Experiment gives unstrained BN (hexagonal, P63/mmc) a band gap of 5.95 eV (single crystal, direct). We ran optB88-vdW on h-BN in #194 (+1% isotropic strain within the (0001) plane) and found that its computed band gap is 3.42 eV.

We ran PBE+D3(BJ) on tetragonal LiCdPO₄ in #82 and found that its computed smallest direct gap is 3.751 eV.

We ran r²SCAN on NbCrAlC in P-6m2 (+1.6% biaxial strain in the (11-20) plane) and found that its lattice constant a is 3.020 Å, its lattice constant c is 13.45 Å, its density is 5.823 g/cm³, its mean distance to the nearest neighbour is 2.234 Å, its shortest distance from Nb to its first shell of neighbours is 2.183 Å and its longest distance from Nb to its first shell of neighbours is 2.199 Å.

We ran r²SCAN on hexagonal TiMoGe₂ in #187 (+0.8% isotropic strain within the (0001) plane) and found that its volume is 16.0 Å³/atom.

We ran rVV10 on a sheet of W2Te3S (+1.5% biaxial strain in its plane) (remark: doubtful) and found that its ionization energy is 5.23 eV.

We ran PBEsol on cubic LaHF in #216 (pressure: 12 GPa) and found that its lowest optical phonon at the zone centre (negative if imaginary) is 320.4 cm⁻¹.

When cubic Ca₂SnPbO₆ in #225 is calculated with WC (remark: doubtful: the gap is so narrow that the bands may be inverted), the mean electron mass is 0.13 m_e.

We ran SevenNet-0 (machine-learned potential) on orthorhombic W₂MoO₉ in #65 (uniaxially strained by -1.5% along [001]) and found that its energy relative to the unstrained cell is 5.929 meV/atom and its uniaxial stress, positive in tension is -9.020 GPa.

When W2MoReSe8 in P3m1 (-1.5% biaxial strain in the (10-10) plane) is calculated with PBE+D3(BJ), the lattice constant c is 25.00 Å, the density is 9.293 g/cm³, the mean distance to the nearest neighbour is 2.520 Å, the shortest distance from Re to its first shell of neighbours is 2.516 Å, the longest distance from Re to its first shell of neighbours is 2.530 Å and the strain normal to the (10-10) plane is 0.396 %.

When cubic LiLaHfTiO₆ in #216 (pressure: 5 GPa) is calculated with PBE, the lattice constant a is 7.911 Å, the density is 6.282 g/cm³, the mean distance to the nearest neighbour is 2.112 Å, the shortest distance from Ti to its first shell of neighbours is 1.928 Å, the longest distance from Ti to its first shell of neighbours is 1.928 Å and the change in volume is -2.644 %.

We ran PBEsol on rhombohedral Mg₂LaTaO₆ in #148 and found that its lattice constant a is 5.567 Å, its lattice constant c is 14.28 Å, its density is 6.039 g/cm³, its mean distance to the nearest neighbour is 2.044 Å, its shortest distance from La to its first shell of neighbours is 2.398 Å and its longest distance from La to its first shell of neighbours is 2.398 Å.

In the lab, BaSnP2O8 (C2/m) shows a = 8.214, b = 5.246, c = 7.894 Å (single crystal, single-crystal X-ray diffraction, on the paper's own axes) and a density of 4.369 g/cm³ (single crystal, 298 K, X-ray density, single-crystal X-ray diffraction). When yavapaiite-type BaSnP₂O₈ is calculated with PBE, the lattice constant a is 8.366 Å, the lattice constant b is 5.304 Å, the lattice constant c is 7.994 Å, the density is 4.185 g/cm³, the mean distance to the nearest neighbour is 1.691 Å and the β of the conventional cell is 93.94 °.

We ran r²SCAN on orthorhombic CaPrV₂O₆ in #31 (remark: 4f levels left out) and found that its computed gap between filled and empty bands at the mesh's k-points, which can be wider than the band gap (0 if under 0.1 eV) is 0.00 eV.

When hexagonal MoVP₂Br₂ in #187 (same cell size and shape as MoVP₂Cl₂) is calculated with LDA, the density of states within about 0.2 eV of the Fermi level is 0.784 states/eV per atom.

We ran PET-OMat-S (machine-learned potential) on half-Heusler CePdBi and found that its energy of formation is -0.82 eV/atom.

When tetragonal Ba₂InNbO₆ in #123 (-1% isotropic strain within the (001) plane) is calculated with PBE, the computed smallest direct gap is 1.535 eV.

We ran PBE on hexagonal KYCr₂O₆ in #187 and found that its energy of formation is -2.06 eV/atom.

When tetragonal BaCrSb₂ in #139 (pressure: 6 GPa) is calculated with WC, the net moment is 0.00 μB/atom.

We ran PBE on MgCdZn4O6 in P2/m (-0.8% biaxial strain in the (001) plane) and found that its mean electron mass is 0.18 m_e.

When CsCl-type NiAl (uniaxially strained by -1% along [111]) is calculated with EAM (force field) (remark: without LO-TO splitting), the top optical phonon is 287 cm-1.

We ran PBE+D3(BJ) on a sheet of In4TeSeS2 and found that its computed smallest direct gap is 1.392 eV.

When hexagonal Hf₃As₂S₃ in #189 is calculated with PBE, the lattice constant a is 7.173 Å, the lattice constant c is 3.695 Å, the density is 7.883 g/cm³ and the mean distance to the nearest neighbour is 2.587 Å.

We ran PBE+D3(BJ) on InSbS3 in C2/m and found that its mean electron mass is 0.36 m_e.

We ran MACE-MPA-0 (machine-learned potential) on CsCaBr2I in Pmma (remark: without LO-TO splitting) and found that its top optical phonon is 183 cm-1.

When CdMg2ZnS3Se in Cm (+1.2% biaxial strain in the (001) plane) is calculated with r²SCAN, the longest distance from S to its first shell of neighbours is 2.556 Å and the strain normal to the (001) plane is -1.692 %.

We ran PBE on rhombohedral InBSb₂ in #160 and found that its density of states within about 0.2 eV of the Fermi level is 0.173 states/eV per atom and its mean Fermi velocity is 4.288 10⁵ m/s.

We ran MACE-MPA-0 (machine-learned potential) on rhombohedral Li₂TaNbO₆ in #146 (+2.25% isotropic strain within the (101̄0) plane) and found that its energy relative to the unstrained cell is 4.550 meV/atom and its mean in-plane stress, positive in tension is 2.433 GPa.

When orthorhombic K₄NaCl₅ in #71 (pressure: 4 GPa) is calculated with PBE, the computed band gap is 5.48 eV.

Experimentally, InGaS3 (P61) has a band gap of 2.73 eV (imaging spectroscopic ellipsometry). We ran HSE06+D3(BJ) on hexagonal InGaS₃ in #194 and found that its computed smallest direct gap is 0.686 eV.

When GeSiO4 in Cmmm (+2% uniaxial strain along [001], other dimensions held) is calculated with GW (G0W0 from PBE), the computed smallest direct gap is 4.918 eV.

When orthorhombic HfZr₂TiN₄ in #44 (biaxially strained by +1.5% in the (001) plane, cell otherwise fixed) is calculated with PBE, the density of states within about 0.2 eV of the Fermi level is 0.315 states/eV per atom, the energy relative to the unstrained cell is 9.379 meV/atom and the mean in-plane stress, positive in tension is 8.674 GPa.

We ran HSE06 on a sheet of GeO and found that its computed band gap is 3.33 eV.